First-principles data

rVV10 predicts that SnZnS2 in P-6m2 has a V/N of 28.0 Å³/atom.
SCAN predicts that Zn7S5Se2 in I-4m2 (remark: doubtful: it includes the strain energy of another functional's geometry) has an E_f of -0.90 eV per atom.
PBE+D3(BJ) gives ordered In0.25Ga0.75Se in P3m1 (ε_[11-20] = -1.2%, uniaxial) a mean transverse strain ε_trans of 0.290 %.
PBE+D3(BJ) gives ordered MoS0.25Se1.75 in Cm (pressurized to 2 GPa) a mh* (harmonic average over directions) of 0.831 m_e.
DFT-PBE predicts that CaPbHfTiO6 in P-421m has an E_f of -2.83 eV per atom.
PBE+D3 gives Pb2SeTe in P-4m2 a V/N of 43.7 Å³/atom.
DFT-PBE gives ordered Ba0.5Sr0.5F2 in P4/mmm a static relative permittivity of 8.6.
PET-OMat-S (machine-learned potential) gives Fe2Ru3Ni3 in Pmmm an E_f of 0.10 eV per atom.
DFT-PBEsol predicts that TiWSi4 in Amm2 has an E_f of -0.32 eV per atom.
PW91 predicts that GeSi2 in C2/m (ε_biax = +3% in the (001) plane) has a theoretical minimum direct band gap of 0.938 eV.
WC predicts that ordered Zr0.5Ti0.5Si in Pmc21 has a mean density of states in a window of roughly ±0.2 eV centred on EF of 0.292 states/eV per atom.
PBE+U gives Rb2NaCo3F12 in C2/m a magnetization M of 0.22 Bohr magnetons per atom.
DFT-PBEsol gives orthorhombic barium indate (ε_[100] = -2%, uniaxial) a V/N of 16.7 Å³/atom. In the lab, unstrained Ba2In2O5 (Ima2) shows a volume of 16.97 Å³/atom (diffraction).
PET-OMAD-S (machine-learned potential) predicts that B1 zinc sulfide has a longitudinal sound speed in the polycrystalline material of 5.469 km/s, a transverse wave speed cT in a polycrystalline solid of 3.091 km/s and a Debye temperature (elastic) of 408.0 K. Experimentally, ZnS (phase not stated) has a Debye temperature of 336 K (from elastic constants extrapolated to 0 K). Experimentally, ZnS (sphalerite, F-43m) has a longitudinal speed of sound of 5.31 km/s (mean value for mineral) and a transverse speed of sound of 2.56 km/s (mean value for mineral).
DFT-PBE predicts that cubic BaSnO3 in Pm-3m (+1.2% biaxial strain in the (110) plane) (remark: without LO-TO splitting) has a highest-frequency Γ mode without LO–TO splitting of 559 cm⁻¹. In the lab, BaSnO3 (cubic perovskite, Pm-3m) shows a highest zone-centre phonon of 723 cm⁻¹ (single crystal, LO3 mode, flux-grown, far-IR spectroscopy).
DFT-PBEsol predicts that FeCo3 in P4/mmm has a length of lattice vector a of 2.453 Å, a c-axis lattice parameter of 7.028 Å, a density of 9.138 g cm⁻³ and a mean distance to the closest neighbouring atom of 2.441 Å.
DFT-PBEsol gives ScTaO2 in Pnnm (+1% biaxial strain in the (100) plane) a length of lattice vector a of 4.916 Å, a lattice constant b of 6.149 Å, a c-axis lattice parameter of 2.859 Å, a density of 9.912 g cm⁻³, a mean distance to the closest neighbouring atom of 2.251 Å and a smallest first-neighbour distance of oxygen of 2.251 Å.
HSE06@PBE gives a 2D sheet of Ge4NH4Br a theoretical minimum direct band gap of 2.054 eV.
DFT-PBEsol gives Sc4AlN5 in Immm (+0.8% biaxial strain in the (010) plane) a V/N of 10.8 Å³/atom.
EAM (force field) gives Fe2CoPd3Ni2 in Amm2 (remark: without LO-TO splitting) a highest-frequency Γ mode without LO–TO splitting of 258 cm⁻¹.
DFT-HSE06 gives ScAuSn in F-43m (using the LuAuSn cell parameters) a theoretical minimum direct band gap of 1.477 eV.
PET-OMAD-S (machine-learned potential) predicts that ordered Sn0.5Si0.5O2 in Pc (+4.5% (001) biaxial strain, out-of-plane dimension fixed) has a ΔE vs. the undeformed cell of 7.349 meV/atom and an average of the two in-plane principal stresses (tension taken as positive) of 1.519 GPa.
DFT-r2SCAN predicts that ordered CdS0.6Se0.4 in R3m has a theoretical minimum direct band gap of 1.142 eV.
DFT-PBEsol predicts that Li2TaSbO6 in R3 (+2.4% biaxial strain in the (11-20) plane, other dimensions held) has an average of the two in-plane principal stresses (tension taken as positive) of 8.112 GPa.